Computed values

Q: What does GGA-PBE give for bcc In?
A: The average volume per atom is 28 Å³/atom.
In the lab, In (I4/mmm) shows a volume of 26.02 Å³/atom (diffraction).

Q: What does PET-OMAD-S (machine-learned potential) give for ordered Ge0.25Si0.75 in P-6m2 (+1.5% biaxial strain in the (11-20) plane)?
A: The average volume per atom is 21 Å³/atom.